{"compound": "AlAsO4", "space_group": "F-43m", "method": "PET-OMAD-S (machine-learned potential)", "bulk modulus [GPa]": 105, "expt.": "AlAsO4 (low-quartz type, P3121): bulk modulus 36 GPa (single crystal, single-crystal X-ray diffraction in diamond-anvil cell)"}
{"compound": "Co4Ni4AsP3", "space_group": "I4mm", "method": "PBEsol", "bulk modulus [GPa]": 217}
{"compound": "NaLiCoSnO4", "space_group": "P2/m", "method": "MACE-MPA-0 (machine-learned potential)", "bulk modulus [GPa]": 90}
{"compound": "Sc6As2PS3", "space_group": "C2/m", "method": "PBEsol", "bulk modulus [GPa]": 100}
{"compound": "AgMnInS3", "space_group": "P1", "method": "PET-OMat-S (machine-learned potential)", "bulk modulus [GPa]": 54}
{"compound": "HfTe4", "space_group": "P4/mcc", "method": "PET-OMAD-S (machine-learned potential)", "bulk modulus [GPa]": 33}
{"compound": "NaAgAl2S4", "space_group": "I-4", "method": "PBEsol", "bulk modulus [GPa]": 57}
{"compound": "Ba2Zn3", "space_group": "Immm", "method": "MACE-MPA-0 (machine-learned potential)", "bulk modulus [GPa]": 24}